DFT results

- MnFePdNi5 (Amm2), -1.5% biaxial strain in the (001) plane: PBE V/N 11.7 Å3/atom
- CdHgSTe (R3m, No. 160): PET-OMAD-S (machine-learned potential) Hill shear modulus 12.69 GPa, VRH Young's modulus 34.87 GPa, second-order elastic constant C11 67.71 GPa, second-order elastic constant C12 34.97 GPa, second-order elastic constant C13 31.79 GPa, second-order elastic constant C33 81.28 GPa
- ordered In0.5Ga0.5Se (R3m, No. 160): r²SCAN+D3(BJ) theoretical VBM–CBM gap 0.75 eV
- WMoP2Br2 (P-6m2, No. 187): PBEsol electronic density of states near the Fermi level (within about 0.2 eV) 0.967 states/eV per atom
- alpha-quartz silicon dioxide: non-SCC DFTB (tight binding) V/N 12.3 Å3/atom [experiment: volume 12.58 Å³/atom (diffraction)]
- aluminum antimonide, -2.4% uniaxial strain along [110]: PBEsol softest optical mode frequency at q = 0 (negative if unstable) 312.2 cm-1, average high-frequency dielectric constant 11.79 [experiment: unstrained AlSb (F-43m): electronic permittivity 10.24]
- alpha-tin monoselenide (Pnma, No. 62), +2.4% biaxial strain in the (100) plane, other dimensions held: rev-vdW-DF2 me* 0.19 m₀
- KLaSn2O6 (P4/mmm, No. 123): SevenNet-0+D3(BJ) (machine-learned potential) formation enthalpy -2.26 eV atom⁻¹
- osmium (P6_3/mmc, No. 194), +2% biaxial strain in the (11-20) plane: PBEsol V/N 14.4 Å3/atom [experiment: unstrained Os (P63/mmc): volume 13.98 Å³/atom (diffraction)]
- ordered Zr0.5Hf0.5N (P4/mmm, No. 123): PBEsol bulk modulus 278 GPa
- ordered ZnS0.5Te0.5 (P-4m2, No. 115), -1.5% biaxial strain in the (110) plane: GLLB-SC hole effective mass (harmonic mean over directions) 0.272 m₀
- Ru2CoNiSi8 (P2/m, No. 10): PET-OMat-S (machine-learned potential) bulk modulus 157 GPa